{"compound": "AlBiO3", "space_group": "R-3, rhombohedral", "system": "(0001) in-plane biaxial strain of +2.4%, no out-of-plane cell relaxation", "method": "HSE06@PBE", "calculated smallest direct gap [eV]": 4.459}
{"compound": "LaCo2Ge2", "space_group": "I4/mmm", "system": "at 8 GPa", "method": "revPBE", "calculated band gap [eV]": 0.00}
{"compound": "SrCaO2", "space_group": "R-3m, rhombohedral", "system": "uniaxial strain ∥ [0001]: +1.2%", "method": "DFT (r2SCAN)", "calculated smallest direct gap [eV]": 4.136}
{"compound": "HfZrN2", "space_group": "P4/mmm, tetragonal", "method": "DFT-PBE", "volume [Å³ per atom]": 11.8}
{"compound": "GST-225", "space_group": "Cm, monoclinic", "system": "+3% axial strain along [001] at fixed cross-section", "method": "DFT-PBE", "energy relative to the unstrained cell [meV/atom]": 4.400, "uniaxial stress, positive in tension [GPa]": 1.337}
{"compound": "IrMn", "space_group": "P4/mmm, tetragonal", "method": "DFT-PBEsol", "net moment [μB per atom]": 0.00}
{"compound": "magnesium hafnate", "space_group": "R-3, rhombohedral", "method": "MACE-MPA-0 (machine-learned potential)", "energy of formation [eV per atom]": -3.33}
{"compound": "In6PAs5", "space_group": "P3m1, trigonal", "system": "(0001)-plane biaxial strain: +2.4%", "method": "DFT (r2SCAN)", "lattice constant a [Å]": 4.399, "lattice constant c [Å]": 20.75, "density [g/cm³]": 5.227, "mean distance to the nearest neighbour [Å]": 2.635, "shortest distance from P to its first shell of neighbours [Å]": 2.567, "longest distance from P to its first shell of neighbours [Å]": 2.647}
{"compound": "indium monosulfide", "space_group": "I4/mcm, tetragonal", "method": "DFT-PBEsol", "volume [Å³ per atom]": 24.2, "expt.": "InS (Pnnm): volume 23.29 Å³/atom (diffraction)"}
{"compound": "AgCu2Al", "space_group": "P3m1, trigonal", "system": "P = 2.5 GPa", "method": "EAM (force field)", "volume [Å³ per atom]": 14.2}
{"compound": "Ge2Si3C3Sn2", "space_group": "R3m", "method": "rev-vdW-DF2", "energy of formation [eV per atom]": 0.40}
{"compound": "InAlS3", "space_group": "P6_3/mmc, hexagonal", "system": "uniaxial strain ∥ [11-20]: +1%", "method": "GW (G0W0 from PBE)", "calculated smallest direct gap [eV]": 2.213}
{"compound": "ZrSiC2", "space_group": "P3m1, trigonal", "method": "DFT-PBE", "mean electron mass [electron masses]": 0.93}
{"compound": "MgAl2O4 spinel", "space_group": "Fd-3m", "method": "rigid-ion Morse (force field)", "volume [Å³ per atom]": 9.4, "expt.": "volume 9.45 Å³/atom (diffraction)"}
{"compound": "CdZn3Se4", "space_group": "Pm, monoclinic", "method": "hybrid DFT (HSE06)", "calculated band gap [eV]": 2.18, "expt.": "CdZn3Se4 (alloy, F-43m): band gap 2.46 eV (film, 15 K, photoluminescence)"}
{"compound": "Ni3Au", "space_group": "Cmmm, orthorhombic", "system": "at the lattice parameters of Ni3Cu", "method": "DFT-PBE", "mean distance to the nearest neighbour [Å]": 2.347, "mean distance from the Au site to its 10 nearest neighbours [Å]": 2.536}